Simulation summary

TiIn (P4/mmm) by HSE03 => theoretical energy band gap 0.0 eV
MnFeCo2Pt6 (P21/m) by HISS (remark: not the ground state) => theoretical energy band gap 0.0 eV
HgCdTe2 (P-4m2) by DFT (PBEsol) => theoretical energy band gap 0.0 eV
Mo10CuAgAl4 (I-42m) by N12 => theoretical energy band gap 0.0 eV
HfSc5Ru8In2 (P2/m) by DFT-LDA => theoretical energy band gap 0.0 eV
Mg2HgSe2Te (Cm) by GW (G0W0 from r2SCAN) => theoretical energy band gap 2.3 eV
CdZn6Se7 (R3m) by hybrid DFT (HSE06) => theoretical energy band gap 1.9 eV
Nb4Ru4CN3 (I4mm) by HSEsol => theoretical energy band gap 0.0 eV
Mg2Zn2S3Te (R3m) by hybrid DFT (HSE06) => theoretical energy band gap 1.3 eV
La2Pd4Al3Si (P-4m2) by HISS => theoretical energy band gap 0.0 eV
vacancy-ordered double perovskite cesium hexachlorotellurate(IV) by HSE06@PBE => theoretical energy band gap 3.4 eV [experimental value: optical gap 2.51 eV (powder, optical absorption edge)]
Pd3Ag2 (P4/mmm), +2% equibiaxial strain in (001) by HSEsol => theoretical energy band gap 0.0 eV
elemental ruthenium (Ru), -1.6% equibiaxial strain in (0001) by GW (G0W0 from PBEsol) => theoretical energy band gap 0.0 eV [experimental value: unstrained Ru (hexagonal, P63/mmc): band gap 0 eV (a metal, no gap)]
Rb2MoOCl5 (I4mm) by DFT-LDA => theoretical energy band gap 0.3 eV
NbW4PtAl2 (Pm) by HSEsol+SOC => theoretical energy band gap 0.0 eV
Cd2Zn2Se3Te (C2), +0.5% equibiaxial strain in (001) by B1WC => theoretical energy band gap 1.5 eV
CaAl2As2 (R-3m), [1-100], [11-20] shear strain component = +1.8% by r2SCAN-L => theoretical energy band gap 0.4 eV
Cd3BeS2Te2 (Pm) by hybrid DFT (HSE06) => theoretical energy band gap 1.3 eV
SbInF6 (R-3) by DFT (PBEsol) (remark: doubtful: it relaxed to a cell whose proportions differ from the given one's by over 8%) => theoretical energy band gap 2.9 eV
TaNbMo2 (Pmmm), -3% biaxial strain in the (010) plane, other dimensions held by SOGGA => theoretical energy band gap 0.0 eV
Cd2GeSe4 (Ama2) by TASK => theoretical energy band gap 0.2 eV
FeNi2Ga (P4/mmm) by HISS => theoretical energy band gap 0.0 eV
orthorhombic diantimony triselenide (Pnma), [001], [010] shear strain component = +1.5% by PBEsol+D3 => theoretical energy band gap 0.9 eV [experimental value: unstrained Sb2Se3 (orthorhombic, Pnma): band gap 1.2 eV (0 K, approximate)]
MnTiCl6 (R-3) by DD-RSH-CAM => theoretical energy band gap 3.8 eV
Na4C4P3N (Pmm2) by DFT (r2SCAN) => theoretical energy band gap 2.1 eV
Ga3Al4P6As (R3m), +3.6% equibiaxial strain in (0001) by hybrid DFT (HSE06) => theoretical energy band gap 2.0 eV
SrTe3 (P-421m), pressurized to 2 GPa by hybrid DFT (HSE06) => theoretical energy band gap 1.2 eV
Cu3Au-type PtNi3, +3% [110] uniaxial strain by optPBE-vdW => theoretical energy band gap 0.0 eV
Fr2NiH4 (I4/mmm) by HLE17 => theoretical energy band gap 2.2 eV
Nb5Mo3 (P4/mmm), -0.8% uniaxial strain along [001] by DFT (r2SCAN) => theoretical energy band gap 0.0 eV
TaV2C (Cmcm) by MS-B86bl => theoretical energy band gap 0.0 eV
Ag2MnSiSe4 (I-4), at the lattice parameters of Na2MnSiSe4 by DFT (r2SCAN) => theoretical energy band gap 0.9 eV